Calculated properties

Crystal & Space group & System & Method & Remark & Result & experimental value \\
\hline
CdMn₂Br₆ & C2/m, #12 & - & TM & - & net magnetization 1.1 μB per atom & - \\
CdSnP₂ chalcopyrite & - & Ni substituting for Cd, x_Ni = 10% & hybrid DFT (HSE06) & doubtful & calculated max. energy gap near EF 0.477 eV & CdSnP2 (chalcopyrite, I-42d): band gap 1.16 eV (300 K, direct, undoped) \\
Mg6Pd2Cu & P-3m1 & (11-20) surface, 6.9 Å film & DFT (r2SCAN) & - & nearest-neighbor distance averaged over all atoms 2.647 Å; slab thickness d between the centres of the outermost atoms 5.271 Å; shortest interatomic distance 2.539 Å & - \\
Ag₂MnSbSe₄ & Pmn2₁, #31 & Bi substituting for Se (site 1 of 3), x_Bi = 6.25% & PBEsol+DMFT & - & largest lasting magnetic moment of any d shell in the paramagnetic regime 4.292 Bohr magnetons; maximum equal-time d-shell moment 4.356 Bohr magnetons & - \\
Sc₄NiCu₃ & P4/mmm, #123 & (110) surface, 9.0 Å thick film & DFT (r2SCAN) & - & electron work function 3.5 eV & - \\
SnSi8C & Cm & - & MACE-MPA-0 (machine-learned potential) & - & bulk elastic modulus 70 GPa & - \\
epsilon-Ni₃N & - & - & DFT (r2SCAN) & - & N(E) within ~0.4 eV of EF 0.655 states/eV per atom & - \\
Zr₂Cu₃AgSi₄ & C222, #21 & - & PET-OMAD-S (machine-learned potential) & - & vt (polycrystal) 2.916 km/s; elastic-constant Debye temperature TD 397.2 K & - \\
NiO & R-3m, #166 & - & hybrid DFT (HSE06) & - & calculated max. energy gap near EF 4.632 eV; calculated gap between the highest occupied and lowest unoccupied levels 4.632 eV; largest single-site spin moment (m_max) 1.688 Bohr magnetons & band gap 3.5 eV (4 K, optical reflectivity), ordered moment 1.8 μB (NaCl type, rhombohedrally distorted, for Ni) \\
TiWAl6 & C2/m & neutral N interstitial, 24-atom cell, from the pure elements & DFT (r2SCAN) & doubtful & E_f 0.0 eV & - \\
PbSnTe₂ & Amm2, #38 & 2D slab, 1 monolayer & rSCAN & - & electron band mass 0.11 m₀ & - \\
ilmenite CdSnO₃ & R-3, #148 & Re substituting for Cd, sublattice concentration 1/8 & hybrid DFT (HSE06) & doubtful: the moment doesn't fit the electron count, so bands are partly filled on this k-mesh & calculated max. energy gap near EF 1.486 eV; calculated gap between the highest occupied and lowest unoccupied levels 0.000 eV; net magnetic moment of the simulation cell (spin only) 2.75 Bohr magnetons; largest single-site spin moment (m_max) 2.470 Bohr magnetons & undoped CdSnO3 (ilmenite, R-3): band gap 3.07 eV \\
MnCrAl2B2 & C2/m & - & DFT (PBEsol) & - & N(E) within ~0.4 eV of EF 0.545 states/eV per atom; alloy formation enthalpy from the Cmmm parent compounds MnAlB and CrAlB 0.810 meV/atom & - \\
HfAg₃ & P4/nmm, #129 & (100) surface, 4.8 Å thick film & DFT (PBEsol) & - & electron work function 4.0 eV & - \\
Zn₃SSe₂ & Cm, #8 & Te substituting for Se (site 1 of 4), sublattice concentration 1/12 & DFT (r2SCAN) & - & substitution energy E_sub 0.9 eV & - \\
Ta₄Pt₅Ge₅ & P1, #1 & Sn substituting for Ge (9-fold site), sublattice concentration 1/10 & DFT (r2SCAN) & - & cell length a 6.065 Å; length of lattice vector b 7.363 Å; cell length c 7.341 Å; mean dopant–neighbour distance over the 9 closest atoms 2.910 Å; relative change in volume per atom 1.149 % & - \\
CrIr & P4/mmm, #123 & (101) surface, 4.3 Å thick film & hybrid DFT (HSE06) & - & electron work function 5.1 eV & - \\
Sc₃AuAl₂ & P4/mmm, #123 & (110) surface, 7.2 Å thick film & PET-OMat-S (machine-learned potential) & - & surface energy γ 1.2 J/m² & - \\
LuSn₂ & - & (001)-oriented slab, ~8 Å thick, outermost Lu replaced by Dy & DFT (PBEsol) & - & electron work function 3.7 eV & - \\
MgZr₂ & C2/m, #12 & (10-11) surface, 13.7 Å thick film & DFT (r2SCAN) & - & N(E) within ~0.2 eV of EF 0.837 states/eV per atom & - \\
Cs₂PbPdCl₆ & Fm-3m, #225 & neutral vacancy on the Cl sublattice, 40-atom supercell, referenced to the pure elements & DFT (r2SCAN) & - & E_f 1.4 eV & - \\
Mn3Fe5 & R-3m & (11-20) surface, 6.1 Å film & DFT (PBEsol) & doubtful & electron work function 4.2 eV & - \\
CaPtP & Pmc2₁, #26 & (110) surface, 11.5 Å thick film & hybrid DFT (HSE06) & - & calculated energy gap 0.2 eV & - \\
Bi₂Sb₄S₄Te₅ & - & 2D slab & DFT (LDA) & - & valence band maximum below the vacuum level 5.4 eV & - \\
Sr₂GeO₄ & P2₁/c, #14 & S substituting for O (site 1 of 4), sublattice concentration 1/16 & hybrid DFT (HSE06) & - & substitution energy E_sub 2.5 eV & - \\
Cu3PtZn & C2/c & - & r2SCAN+SOC & doubtful: it includes the strain energy of another functional's geometry & ΔHf -0.2 eV atom⁻¹ & - \\
Li₄NbFe₃O₁₂ & P2, #3 & neutral vacancy on the Fe sublattice (site 2 of 3), simulation box of 40 atoms & HISS & not the ground state & calculated gap between the highest occupied and lowest unoccupied levels 0.813 eV; net magnetic moment of the simulation cell (spin only) 20 Bohr magnetons; largest single-site spin moment (m_max) 2.761 Bohr magnetons & - \\
ScAgZn2 & F-43m & (110) surface, 9.0 Å film & hybrid DFT (HSE06) & doubtful: it includes the strain energy of another functional's geometry & surface energy γ 1.1 J/m² & - \\
In₃Al₂PAs₄ & Imm2, #44 & - & DFT (LDA) & doubtful: it includes the strain energy of another functional's geometry & ΔHf -0.3 eV atom⁻¹ & - \\
MgAcReO₆ & P312, #149 & neutral Re interstitial, 27-atom supercell, referenced to the pure elements & DFT (r2SCAN) & - & E_f 1.5 eV & - \\
CoPd₃Zr₂Si₄ & C222, #21 & - & PET-OMat-S (machine-learned potential) & - & average volume per atom 15 A^3/atom & - \\
Nb4MoCN4 & P3m1 & V substituting for Nb (site 2 of 4), 1 in 16 & r2SCAN+SOC & doubtful: it includes the strain energy of another functional's geometry & substitution energy E_sub 0.3 eV & - \\